DFT results

1. carbon disulfide in Pnma, at 2 gigapascals: rVV10 (remark: without LO-TO splitting) ω_max(Γ) 1504 cm⁻¹; vs experimental value: CS2 (Cmce) at ambient pressure: highest zone-centre phonon = 1530 cm⁻¹ (ATR infrared)
2. Cu8Ga in I4/mmm: DFT-r2SCAN cell length a 7.629 Å, lattice constant c 3.647 Å, crystallographic density Dx 9.045 g/cm3, average nearest-neighbor distance ⟨dNN⟩ 2.527 Å, min. Cu–1NN distance 2.514 Å, maximum distance from Cu to its first-shell neighbors 2.573 Å
3. Pb5S2SeTe2 in I4mm, at 1 gigapascals: DFT-HSE06 computed E_gap 0.80 eV
4. MgLa3S in Pmmm: DFT-PBEsol elastic-constant Debye temperature TD 189.3 K
5. Cd5Zn3Se6Te2 in R3m: DFT-PBEsol mean atomic volume 27.3 Å3/atom
6. CaZn2O3 in P3m1: DFT-PBEsol average electron effective mass 0.23 mₑ
7. Hf4N in Cmce, at 5 gigapascals: DFT-r2SCAN mean atomic volume 17.8 Å3/atom
8. BaLa2Nb2O9 in I4/mmm: r2SCAN+D3(BJ) mean atomic volume 14.0 Å3/atom
9. Co3Fe in P63/mmc: AM05 enthalpy of formation 0.05 eV atom⁻¹
10. Ta9Cu in Cmmm, at 4.5 gigapascals: EAM (force field) mean atomic volume 17.1 Å3/atom
11. Au2InGa2 in P63/mmc, +3% strain applied along the [0001] axis: DFT-r2SCAN density of states within about 0.2 eV of the Fermi energy 0.303 states/eV per atom, σ_uniaxial (tensile > 0) 3.649 GPa
12. NiPd5C2 in C2: r2SCAN-L (remark: doubtful: it includes the strain energy of another functional's geometry) enthalpy of formation 0.16 eV atom⁻¹